Task: estimate the PET-OMAD-S (machine-learned potential) result for ScZnAlO₄ (R3m) (remark: without LO-TO splitting).
Answer: top optical phonon 685 cm-1

Task: estimate the SevenNet-l3i5 (machine-learned potential) result for AgNiAl (R3m) (remark: without LO-TO splitting).
Answer: top optical phonon 380 cm-1

Q: What does LDA give for wurtzite Si₀.₅Ge₀.₅ (ε_[1-100] = -0.75%, uniaxial) (remark: without LO-TO splitting)?
A: The top optical phonon is 416 cm-1.
In the lab, Si0.5Ge0.5 (diamond-type random alloy, Fd-3m) shows a highest zone-centre phonon of 490 cm⁻¹ (film, 300 K, Raman scattering).

Task: estimate the PBE result for RbInZr₂O₆ (I-42m) (remark: without LO-TO splitting).
Answer: top optical phonon 749 cm-1

Task: estimate the MACE-MPA-0 (machine-learned potential) result for NaLiCu2Se2 (P4mm) (-1.5% uniaxial strain along [001]) (remark: without LO-TO splitting).
Answer: top optical phonon 200 cm-1

Q: What does PET-OMAD-S+D3(BJ) (machine-learned potential) give for ordered AlSe₀.₂₅S₀.₇₅ (P3m1) (remark: without LO-TO splitting)?
A: The top optical phonon is 492 cm-1.

Task: estimate the PET-OMAD-S (machine-learned potential) result for Mo₆GaP (Pm-3) (remark: without LO-TO splitting).
Answer: top optical phonon 298 cm-1

Q: What does PBE give for In₂Al₃NAs₄ (Cm) (remark: without LO-TO splitting)?
A: The top optical phonon is 645 cm-1.

Q: What does SevenNet-l3i5+D3(BJ) (machine-learned potential) give for AlB₂N₃ (P6₃/mmc) (under an applied pressure of 6 GPa) (remark: without LO-TO splitting)?
A: The top optical phonon is 1422 cm-1.

Q: What does MACE-MPA-0 (machine-learned potential) give for CoVO₄ (Cmmm) (remark: without LO-TO splitting)?
A: The top optical phonon is 620 cm-1.

Task: estimate the PET-MAD-S 1.6 (machine-learned potential) result for PdNiSi2 (P4mm) (at 4.5 GPa) (remark: without LO-TO splitting).
Answer: top optical phonon 411 cm-1

Q: What does GFN1-xTB (tight binding) give for rock-salt TiC (Fm-3m) (at 2.5 GPa) (remark: without LO-TO splitting)?
A: The top optical phonon is 390 cm-1.

Q: What does PET-OMat-S+D3(BJ) (machine-learned potential) give for a two-dimensional structure of boron nitride (remark: without LO-TO splitting)?
A: The top optical phonon is 1348 cm-1.

Task: estimate the r2SCAN result for rutile titania (ε_[001] = -2.4%, uniaxial) (remark: without LO-TO splitting).
Answer: top optical phonon 817 cm-1
In experiments on unstrained TiO2 (rutile, P42/mnm), the highest zone-centre phonon is 24.78 THz (B2g mode, Raman scattering).

Q: What does PBEsol give for stannic oxide (P6₂22) (remark: without LO-TO splitting)?
A: The top optical phonon is 883 cm-1.
When SnO2 (rutile, P42/mnm) is measured, the highest zone-centre phonon is 779.2 cm⁻¹ (powder, Raman).

Task: estimate the LDA result for ordered W₀.₅Mo₀.₅O₂ (P-6m2) (ε_[1-100] = -1%, uniaxial) (remark: without LO-TO splitting).
Answer: top optical phonon 751 cm-1

Task: estimate the PET-OMat-S (machine-learned potential) result for AgCu2Ti2 (R3m) (remark: without LO-TO splitting).
Answer: top optical phonon 241 cm-1

Q: What does PET-OMAD-S+D3(BJ) (machine-learned potential) give for ordered In₀.₅Ga₀.₅P₀.₅Sb₀.₅ (P3m1) (under an applied pressure of 1.5 GPa) (remark: without LO-TO splitting)?
A: The top optical phonon is 349 cm-1.

Q: What does PET-OMAD-S (machine-learned potential) give for SnPbSi₆ (R3m) (constrained to the SnGeSi₆ lattice) (remark: without LO-TO splitting)?
A: The top optical phonon is 500 cm-1.

Q: What does PBEsol give for willemite-II trisilicon tetranitride (I-43d) (under biaxial strain of -4.5% in the (110) plane, other dimensions fixed) (remark: without LO-TO splitting)?
A: The top optical phonon is 1049 cm-1.
Experiment gives unstrained Si3N4 (beta, P63/m) a highest zone-centre phonon of 1045 cm⁻¹ (ceramic, 300 K, micro-Raman).

Task: estimate the SevenNet-l3i5 (machine-learned potential) result for ZrSiN₂O (Cc) (remark: without LO-TO splitting).
Answer: top optical phonon 947 cm-1

Q: What does rev-vdW-DF2 give for orthorhombic SiSe2 (Ibam) (+1.5% biaxial strain in the (100) plane) (remark: without LO-TO splitting)?
A: The top optical phonon is 478 cm-1.
Measurements on unstrained SiSe2 (bulk chain structure of edge-sharing tetrahedra, Ibam) find a highest zone-centre phonon of 515 cm⁻¹ (Raman).

Q: What does PW91 give for L10 PdZn (ε_[100] = +1%, uniaxial) (remark: without LO-TO splitting)?
A: The top optical phonon is 178 cm-1.

Task: estimate the PBE result for Cu3Au-type TaIr₃ (remark: without LO-TO splitting).
Answer: top optical phonon 170 cm-1